First-principles data

Compound & Space group & System & lab value & Theory & Result \\
\hline
VMn2Co3Ge3 & Pnma & (010) surface & - & DFT-r2SCAN & surface energy σ 1.76 J/m2 \\
B$_{2}$InIr$_{5}$Lu$_{2}$ & P4/mbm, tetragonal & - & - & DFT-r2SCAN & atomic volume 14.6 Å^3/atom \\
AuBa$_{2}$P & Cmcm, orthorhombic & - & - & strained cells' levels (r²SCAN, without spin-orbit coupling) & hole deformation potential 1.5 eV \\
Tl2In2GaPb5 & P4/mmm & - & - & DFT-PBEsol & incompressibility 45 GPa \\
(31$\bar{1}$) AgNa$_{2}$Sb$_{2}$ surface & C2/m, monoclinic & - & - & r²SCAN+rVV10 & surface energy σ 0.53 J/m2 \\
GaPt$_{3}$Zn$_{2}$ & Pmmm, orthorhombic & - & - & optB86b-vdW & net magnetic moment μ 0.00 μB per atom \\
Bi4Nb20O13 & P4/mmm & - & - & r²SCAN, with independent particles & extinction coefficient κ of the film at a wavelength of 193 nm 2.28; Re(ñ) of the film at 193 nm 1.58; thickness for OD 3 at 193 nm 47 nm \\
KMg$_{2}$S$_{4}$Y & R$\bar{3}$m, rhombohedral & temperature: 300 & - & Boltzmann equation in PET-MAD, on a structure that the potential relaxed and DFT didn't & off-diagonal fraction κ$_{OD}$/κ$_{L}$ at 300 K (phonon Boltzmann transport, MLFF) 1.59 %; fractional four-phonon scattering rate Γ$_{4}$/Γ$_{tot}$ of heat-carrying phonons at 300 K from the Boltzmann transport equation (BTE) using an ML interatomic potential 10.2 %; phonon mean free path at which the normalized cumulative κ$_{L}$ reaches 0.5 (BTE with an MLFF, T = 300 K) 30.7 nm; BTE-calculated a-axis lattice thermal conductivity κ$_{L}$ at T = 300 K using a machine learning potential (MLP) 10.52 W m-1 K-1; MLIP-based phonon thermal conductivity in the b direction at 300 K from Boltzmann transport theory 10.52 W m-1 K-1; lattice thermal conductivity along [001] at 300 K obtained by solving the BTE with MLIP force constants 2.90 W m-1 K-1 \\
(01$\bar{1}$2) CdGa$_{2}$N$_{4}$Si surface & R$\bar{3}$, rhombohedral & - & - & DFT-r2SCAN & surface energy σ 0.98 J/m2 \\
GaIn$_{2}$S$_{3}$Si & P$\bar{3}$m1, trigonal & - & - & an independent-particle absorption spectrum (r²SCAN, shifted to HSE06's gap) & computed absorption onset relative to the band gap 0.08 eV; Δn at 589 nm 0.126; n(589 nm) 2.89 \\
K$_{3}$Mg$_{2}$NaO$_{8}$Si$_{2}$ & Pca2$_{1}$, orthorhombic & temperature: 300 & - & r²SCAN+rVV10 & four-phonon contribution to the total scattering rate of heat-carrying phonons at 300 K (BTE, r2SCAN) 28.0 %; κ-weighted median phonon MFP (r2SCAN, BTE, 300 K) 0.8 nm \\
Ta3O & R-3c & - & - & r²SCAN, with independent particles & extinction coefficient κ of the film at a wavelength of 248 nm 2.60; Re(ñ) of the film at 248 nm 2.10 \\
Hf2TaAl & Cmcm & (041) surface & - & DFT-r2SCAN & surface energy σ 2.20 J/m2 \\
Al$_{2}$AsBi$_{3}$In$_{2}$ & Cmm2, orthorhombic & - & - & Meep, on r²SCAN & wire-grid PER at 365 nm 58.0 dB; optical transmission through the wire-grid polarizer (WGP) at 365 nm 59 % \\
(10$\bar{1}$) Cs$_{6}$O$_{7}$Ti$_{2}$ surface & P2$_{1}$/c, monoclinic & - & - & DFT-r2SCAN & surface energy σ 0.30 J/m2 \\
Cd$_{5}$Mg$_{3}$Se$_{16}$ & P1, triclinic & temperature: 600, bands: hse06, carriers: holes, doping: 19 & - & strained cells' levels (r²SCAN, without spin-orbit coupling) & hole deformation potential 1.2 eV \\
Bi$_{2}$O$_{4}$Zn & P4/ncc, tetragonal & - & - & r²SCANh & atomic volume 15.6 Å^3/atom \\
Ga$_{2}$N$_{4}$SnZn & I$\bar{4}$2m, tetragonal & - & - & DFT-r2SCAN & computed minimum direct band gap 1.08 eV \\
Zn2ZrMo4N8 & P2/m & - & - & DFT-r2SCAN & net magnetic moment μ 0.00 μB per atom \\
NaLi7Mg4Cd4Bi8 & Cm & - & - & r²SCAN+rVV10 & enthalpy of formation -0.39 eV atom⁻¹ \\
CaPtO3 & Cmcm & - & volume 11.40 Å³/atom (diffraction) & DFT-r2SCAN & atomic volume 11.4 Å^3/atom \\
Mg$_{3}$Nb$_{6}$O$_{11}$ & P$\bar{3}$m1, trigonal & - & - & DFT-r2SCAN & enthalpy of formation -2.68 eV atom⁻¹ \\
Co$_{2}$CuHf$_{2}$LiSn$_{2}$ & R3m, rhombohedral & - & - & DFT-HSE06 & computed minimum direct band gap 0.84 eV \\
CoMgNi$_{3}$O$_{8}$ & P$\bar{1}$, triclinic & - & - & r²SCAN+U & enthalpy of formation -1.20 eV atom⁻¹ \\